DFT results

(CH4)8(CS2) (C2, no. 5), B replacing C by the study of a defect (r2SCAN+rVV10, along one configuration coordinate) -> Huang–Rhys parameter S of the defect center 1.4, width of the acceptor-related luminescence band at room temperature 0.22 eV
MgHf2TaN4 (P4/mmm) by r2SCAN -> net spin moment 0.00 μB per atom
InSbO4 (I41md) by r2SCAN+rVV10 -> density 6.83 g/cm^3, E_hull (compound itself excluded from the hull) 39 meV per atom, cohesive energy (E_coh) 4.56 eV per atom [experimental value: InSbO4 (monoclinic): density 6.89 g/cm³]
bismuth magnesium oxide (BiMgO3) (R3, no. 146) by r2SCAN -> net spin moment 0.00 μB per atom
Ti15Sn4OsO40 (P-1), (110) surface by r2SCAN -> surface energy σ 1.08 J/m²
KMgP (P4/nmm) by G₀W₀@r2SCAN -> computed Eg^dir (G0W0+SOC) 2.97 eV, computed G₀W₀+SOC gap difference Eg(direct) − Eg(fundamental) 0.04 eV
HfTaO3N (P2_1/c, no. 14) by HSE06 -> computed minimum vertical gap between the valence and conduction bands 3.63 eV [experimental value: Ta0.5Hf0.5N0.5O1.5 (alloy, P21/c): smallest direct gap 2.66 eV (diffuse reflectance)]
LiIn (Pm-3m) by r2SCAN -> bulk modulus K 36 GPa [experimental value: bulk modulus 46 GPa (β-brass type, high-pressure phase, zero-pressure value from fit)]
Ba24AgN8F23 (Cm, no. 8) by r2SCANh -> net spin moment 0.00 μB per atom
sodium platinum arsenide (Na2PtAs2) (Cmcm, no. 63) by r2SCAN+rVV10 -> V/N 21.5 Å³ per atom
iron gold boride (FeAuB) (Cmcm, no. 63) by r2SCAN -> shear elastic modulus 63 GPa, Young's modulus (Y) 170 GPa
Ba8MgMn2Pd8Zn (P2/m, no. 10) by r2SCAN+rVV10 -> ΔHf -0.46 eV per atom